1. Ba4ZnBi5 in C2/m, No. 12: PET-MAD-S 1.6 (machine-learned potential) E_f -0.88 eV per atom
2. nickel disilicide (NiSi2) in Cmce, No. 64: HSE E_f -0.31 eV per atom; vs expt.: NiSi2 (Fm-3m): formation enthalpy = -86.5 kJ/mol (298 K)
3. AlNiCu in P4mm, No. 99: GGA-PBEsol E_f -0.24 eV per atom
4. Ba4O3 in P-43m, No. 215: LDA E_f -2.40 eV per atom
5. Tl2Ti2O7 in C2/m: r²SCAN E_f -2.12 eV per atom
6. platinum diarsenide (PtAs2) in Pa-3, No. 205: GGA-PBEsol E_f -0.55 eV per atom; vs expt.: formation enthalpy = -175.7 kJ/mol, or -0.6071 eV/atom (powder, 298 K, torsion effusion decomposition pressures)
7. BaGa2Po4 in I422, No. 97: GGA-PBEsol E_f -0.54 eV per atom
8. ScHf3Nb2 in P-62m, No. 189: HSE (remark: doubtful: it includes the strain energy of another functional's geometry) E_f 0.15 eV per atom